DFT results

We ran hybrid DFT (HSE06) on CaNb2F12 (space group No. 5) and found that its calculated minimum vertical gap between the valence and conduction bands is 7.70 eV and its calculated band gap including spin-orbit coupling is 7.64 eV.
When Ba5Sn2Te2 (space group No. 64) is calculated with hybrid DFT (HSE06), the calculated minimum vertical gap between the valence and conduction bands is 0.84 eV, the calculated band gap including spin-orbit coupling is 0.81 eV and the calculated smallest direct gap including spin–orbit coupling (SOC) is 0.84 eV.
We ran hybrid DFT (HSE06) on NbP4S10Cl5 (space group No. 2) and found that its calculated minimum vertical gap between the valence and conduction bands is 2.06 eV and its calculated band gap including spin-orbit coupling is 2.03 eV.
When CaTaO2N (space group No. 26) is calculated with GW (G0W0 from r2SCAN), the calculated minimum vertical gap between the valence and conduction bands is 2.98 eV, the renormalisation factor Z at the valence-band maximum is 0.76, the Z factor at the conduction band edge is 0.80, the calculated band gap including spin-orbit coupling is 2.87 eV and the calculated smallest direct gap including spin–orbit coupling (SOC) is 2.93 eV. When CaTaO2N (orthorhombic perovskite, Pnma) is measured, the band gap is 2.4 eV (powder, diffuse reflectance). When CaTaO2N (perovskite, Pnma) is measured, the band gap is 2.4 eV.
We ran hybrid DFT (HSE06) on Na3Pm2BiSe6 (space group No. 12) (remark: 4f levels left out) and found that its calculated minimum vertical gap between the valence and conduction bands is 3.28 eV.
When C6H6CdN4O4 (space group No. 2) is calculated with r2SCAN+rVV10, the calculated minimum vertical gap between the valence and conduction bands is 2.77 eV.
We ran hybrid DFT (HSE06) on TiSb3(PO4)6 (space group No. 146) and found that its calculated minimum vertical gap between the valence and conduction bands is 1.38 eV and its calculated band gap including spin-orbit coupling is 1.24 eV.
When K2AuH (space group No. 63) is calculated with hybrid DFT (HSE06), the calculated minimum vertical gap between the valence and conduction bands is 0.61 eV, the calculated band gap including spin-orbit coupling is 0.67 eV and the calculated smallest direct gap including spin–orbit coupling (SOC) is 0.67 eV.
We ran hybrid DFT (HSE06) on RbTlBr2 (space group P4/mmm) and found that its calculated minimum vertical gap between the valence and conduction bands is 3.47 eV, its calculated band gap including spin-orbit coupling is 2.36 eV and its calculated smallest direct gap including spin–orbit coupling (SOC) is 3.09 eV.
We ran hybrid DFT (HSE06) on Sr3LaSb3 (space group Cc) and found that its calculated minimum vertical gap between the valence and conduction bands is 1.25 eV, its calculated band gap including spin-orbit coupling is 0.92 eV and its calculated smallest direct gap including spin–orbit coupling (SOC) is 1.05 eV.
When Rb2CaCrCl6 (space group No. 139) is calculated with hybrid DFT (HSE06), the calculated minimum vertical gap between the valence and conduction bands is 3.12 eV.
We ran hybrid DFT (HSE06) on Ca2SnS3 (space group No. 164) and found that its calculated minimum vertical gap between the valence and conduction bands is 2.27 eV, its calculated band gap including spin-orbit coupling is 2.23 eV and its calculated smallest direct gap including spin–orbit coupling (SOC) is 2.23 eV.